| formula | space group | functional | calculated VBM–CBM gap [eV] | experiment |
|---|---|---|---|---|
| NaCuTe | P4/nmm, no. 129 | HSE06 | 1.74 | - |
| B3Se4S | P21/c | HSE06 | 2.51 | - |
| Na2Hf2Sb2O | I4/mmm, no. 139 | r2SCAN | 0.00 | - |
| NaLiTiO3 | C2, no. 5 | HSE06 | 4.96 | - |
| behierite (TaBO4) | - | PBE | 3.49 | - |
| orthorhombic PdS2 | Pbca, no. 61 | HSE06 | 0.86 | band gap = 0.7 eV |
| TlBiF4 | Pmn21 | G0W0 with spin-orbit coupling | 5.46 | - |
| Cs2ZrF6 | P63mc, no. 186 | HSE06 | 9.30 | - |
| CuC2NH2I | P-1 | r2SCAN+rVV10 | 0.91 | - |
| MoSb2O6 | P-1, no. 2 | r2SCANh | 2.45 | - |
| MoIr3 | Pm-3m, no. 221 | PBE | 0.00 | - |
| V3Tc2F15 | P1 | r2SCAN+U | 0.14 | - |